Calculated properties

| Crystal | Space group | System | Method | Remark | Maximum zone-center phonon frequency (no LO-TO splitting) [cm⁻¹] | measured |
|---|---|---|---|---|---|---|
| Ga₄PBiSb₂ | I4̄ | - | PET-OMat-S (machine-learned potential) | without LO-TO splitting | 306 | - |
| PdPtCo₂ | P4mm | - | EAM (force field) | without LO-TO splitting | 254 | - |
| ordered Ga₀.₅Al₀.₅N | P3m1 | biaxially strained by -1.6% in the (112̄0) plane | DFT (PBE) | without LO-TO splitting | 772 | - |
| delta-WN | - | - | PET-OMAD-S (machine-learned potential) | without LO-TO splitting | 471 | - |
| NiAs-type PtSn | P63/mmc | - | DFT (PBEsol) | without LO-TO splitting | 190 | - |
| beta-Ge₃N₄ | - | biaxially strained by +3% in the (0001) plane | DFT (PBE) | without LO-TO splitting | 812 | unstrained Ge3N4 (Fd-3m): highest zone-centre phonon = 854 cm⁻¹ (polycrystal, Raman) |
| BeSiN₂ | P6̄m2 | - | PET-OMat-S (machine-learned potential) | without LO-TO splitting | 1015 | - |
| ordered Ba₀.₅Ca₀.₅ZrO₃ | Pm | - | MACE-MPA-0 (machine-learned potential) | doubtful; without LO-TO splitting | 737 | - |
| AgBF₄ | Cmcm | lattice fixed to that of NaBF₄ | DFT (r2SCAN) | without LO-TO splitting | 1093 | - |
| L12 AuPd₃ | Pm3̄m | +2% (110) biaxial strain, out-of-plane dimension fixed | DFT (PBE) | without LO-TO splitting | 174 | - |
| TiSrO₂ | R3m | - | MACE-MPA-0 (machine-learned potential) | without LO-TO splitting | 477 | - |
| WC-type TaC | P-6m2 | - | DFT (PBEsol) | without LO-TO splitting | 524 | - |
| Ga2TeSe | - | sheet, +1% biaxial strain in its plane | revPBE | without LO-TO splitting | 269 | - |
| Al₅InSb₂As₄ | Pmm2 | - | SevenNet-l3i5 (machine-learned potential) | without LO-TO splitting | 345 | - |
| GeSn9 | R3m | - | MACE-MPA-0 (machine-learned potential) | without LO-TO splitting | 181 | - |
| PtS | P4₂/mmc | biaxially strained by +1% in the (001) plane | GFN1-xTB (tight binding) | doubtful: it relaxed to a cell whose proportions differ from the given one's by over 8%; without LO-TO splitting | 373 | - |